* calcite CaCO₃, at 16 GPa: GGA-PBEsol (remark: without LO-TO splitting) ω_max(Γ) 1515 cm⁻¹ [observed: CaCO3 (calcite, R-3c): highest zone-centre phonon 1440 cm⁻¹ (powder, film, micro-Raman)]
* B3AlP3As (Amm2), at 1.5 GPa: HSE06 (remark: without LO-TO splitting) ω_max(Γ) 733 cm⁻¹
* TaNi4Al5 (P4/mmm): SevenNet-0 (machine-learned potential) (remark: without LO-TO splitting) ω_max(Γ) 342 cm⁻¹
* ordered Ga₀.₇₅Al₀.₂₅Sb (Pm): GGA-PBEsol (remark: without LO-TO splitting) ω_max(Γ) 313 cm⁻¹
* In₂Ga₄PAs₅ (Pmm2), -2.4% uniaxial strain along [001]: GGA-PBEsol (remark: without LO-TO splitting) ω_max(Γ) 358 cm⁻¹
* MgBeZn₂Se₄ (R3m), on the lattice of MgBeZn2S4: HSE06 (remark: without LO-TO splitting) ω_max(Γ) 608 cm⁻¹
* SrHgAsI (R3̄m): PET-OMat-S+D3(BJ) (machine-learned potential) (remark: without LO-TO splitting) ω_max(Γ) 165 cm⁻¹
* CsSnH (Ama2): LDA (remark: without LO-TO splitting) ω_max(Γ) 1517 cm⁻¹